Compound; Space group; Case; Method; Calculated VBM–CBM gap [eV]; experimental value
N; P63/mmc; +3% uniaxial strain along [11-20]; BEEF-vdW; 6.88; N2 (Pa-3): optical gap 8.5 eV (film, 6 K, VUV absorption)
V2MoO8; Cmm2; -0.75% uniaxial strain along [010]; evGW0@r²SCAN; 2.58; -